Computed values

theta-TaN, ε_biax = +1.5% in the (10-10) plane, all other strains zero by PBEsol -> lowest q = 0 optical phonon frequency ν_opt (minus sign if imaginary) 495.6 1/cm
Ca2Fe2OS2F2 (I4/mmm) by PBEsol+DMFT -> highest long-lived on-site d-electron moment in the paramagnetic (PM) phase 3.776 μ_B, largest instantaneous d-shell magnetic moment 3.808 μ_B
CaGeO3 perovskite (Pnma), under uniaxial strain of +1% in the [001] direction by r2SCAN+D3(BJ) -> εs 18 [lab value: CaGeO3 (perovskite, Pnma): static permittivity = 25 (approximate, decompressed high-pressure phase, infrared reflectivity)]
CdAl2S4 (P-42m) by PET-OMat-S (machine-learned potential) -> volume 23 Å^3/atom [lab value: CdAl2S4 (I-4): volume = 22.82 Å³/atom (diffraction)]
In3GaAlP5 (Cm) by PBEsol -> volume 23 Å^3/atom
VTiSi2C4 (P3m1), in the WTiSi2C4 lattice by HSE06 -> lowest q = 0 optical phonon frequency ν_opt (minus sign if imaginary) 103.2 1/cm
MoAu8 (I4/mmm) by PET-OMat-S (machine-learned potential) -> Hill shear modulus 18.33 GPa, isotropic Young's modulus in the Voigt–Reuss–Hill (VRH) scheme 52.62 GPa, second-order elastic constant C11 162.9 GPa, second-order elastic constant C12 117.9 GPa, second-order elastic constant C13 128.4 GPa, second-order elastic constant C33 142.2 GPa
Ra4Sr2Se3S3 (C2) by r²SCAN -> E_f -2.3 eV atom⁻¹
AgBO2 (C2/c) by MACE-MPA-0+D3(BJ) (machine-learned potential) -> volume 12 Å^3/atom
Pd10ZnIn (C2/m) by LDA (remark: doubtful: it includes the strain energy of another functional's geometry) -> E_f -0.2 eV atom⁻¹
Cd3Sb2S4Te2 (R-3m) by rVV10 -> calculated lowest direct band-gap energy E_dir 0.745 eV
Sr2CrO2Cl2 (I4/mmm) by r2SCAN-L (remark: not the ground state) -> calculated band-gap energy 1.0 eV
BaCuAlSi2 (I-4m2), ε = +1.6% along [001], all other strain components zero by HSE06 -> lowest q = 0 optical phonon frequency ν_opt (minus sign if imaginary) -27.49 1/cm
RbKTl2Cu4Te4 (C2/m) by r²SCAN -> volume 29 Å^3/atom
MgNiO2 (I41/amd), +2% biaxial strain in the (001) plane by MACE-MPA-0 (machine-learned potential) (remark: not the ground state) -> volume 10 Å^3/atom
CdScS2 (R-3m), on the lattice of MgScS2 by r²SCAN -> density of states within about 0.2 eV of the Fermi energy 0.616 states/eV per atom, avg. Fermi velocity vF 2.837 10⁵ m/s, direction-averaged Drude plasma frequency 3.041 eV, ωp (basal plane) 3.119 eV, free-carrier plasma energy in the c direction 2.878 eV, bulk resistivity × MFP, directional mean 17.20 10⁻¹⁶ Ω m²
NiAs-type ScTe (P6_3/mmc), under uniaxial strain of +3% in the [11-20] direction by r²SCAN (remark: doubtful) -> avg. Fermi velocity vF 2.788 10⁵ m/s
ordered In0.5Ga0.5Te (R-3m) by HSE06 -> density of states within about 0.2 eV of the Fermi energy 0.387 states/eV per atom, avg. Fermi velocity vF 8.633 10⁵ m/s
Na4AuI2Cl (P2/m) by r2SCAN+D3(BJ)-ATM+SOC -> electron effective mass 0.38 m0
MgZr2Zn (P4/mmm) by PBEsol -> lowest q = 0 optical phonon frequency ν_opt (minus sign if imaginary) 98.45 1/cm, phonon resistivity ρph perpendicular to c at T = 300 K 22.65 μΩ-cm, c-axis ρe-ph at 300 K 49.86 μΩ-cm, dimensionless electron–phonon coupling λel-ph 0.578, electronic mean free path ℓ at 300 K 3.837 nm
AuAg (Pmma) by r²SCAN -> volume 17 Å^3/atom
K2BaMgP2 (P-4m2) by GW (G₀W₀@HSE06) -> calculated band-gap energy 1.2 eV
LaPbO2Cl (I4mm) by HSE06 -> volume 22 Å^3/atom
Ca6Se3O2 (C2/m) by r²SCAN -> volume 23 Å^3/atom